[HSE06 hybrid DFT] Cu3AsS4 (Pmn2_1): computed largest energy gap near the Fermi level = 1.032 eV, computed ε(lowest unoccupied) − ε(highest occupied) = 0.976 eV; vs observed: band gap = 1.24 eV
[rev-vdW-DF2] H2MoO3Cl2 (Pmn2_1), niobium-on-molybdenum substitution (Nb(Mo)), sublattice concentration 1/4: lattice parameter a = 9.077 Å, unit cell dimension b = 3.886 Å, lattice parameter c = 6.918 Å, average distance from the dopant site to its 2 nearest neighbors = 1.834 Å, relative change in mean atomic volume = 0.213 %
[HSE06 hybrid DFT] CaAu2Si2 (I4/mmm): computed energy gap = 0.00 eV
[r2SCAN meta-GGA] Y3PtAu2In3(10-10) slab (P-62m), thickness t = 6.6 Å (remark: doubtful): average DOS within approximately ±0.2 eV of the Fermi level = 0.994 states/eV per atom
[GGA-PBEsol] RuNiCu9Al (P3m1), neutral copper vacancy (V(Cu)) (next to 8 Cu), supercell size: 36 atoms, reference: pure elements: ΔE_f = 1.08 eV
[HSE06 hybrid DFT] Sc2TeS(11-20) slab (P6_3/mmc), thickness t = 3.8 Å: workfunction = 3.72 eV
[r2SCAN meta-GGA] BaTiS4 (C2/c) (remark: doubtful): hole effective mass (harmonic mean over directions) = 1.144 m_e
[GGA-PBEsol] LaAuAsH(11-20) slab (P3m1), thickness t = 8.7 Å: surface energy γ = 0.89 J/m2
[r2SCAN meta-GGA] Mg4SiGeO8 (Pmc2_1): m_e* = 0.43 m_e
[AK13] Sr2TiPbO6 (P2_1/c), nitrogen-on-oxygen substitution (N(O)) (site 2 of 3), sublattice concentration 1/24: net μ_spin per cell = 1 Bohr magnetons, largest on-site spin moment = 0.608 Bohr magnetons
[DFT-LDA] PdSeI2(110) slab (P-1), thickness t = 10.7 Å: ionization energy = 5.85 eV
[r2SCAN meta-GGA] Y5Rh2Pd (Fmmm), neutral nitrogen interstitial (N(i)), supercell size: 32 atoms, reference: pure elements: ΔE_f = -2.89 eV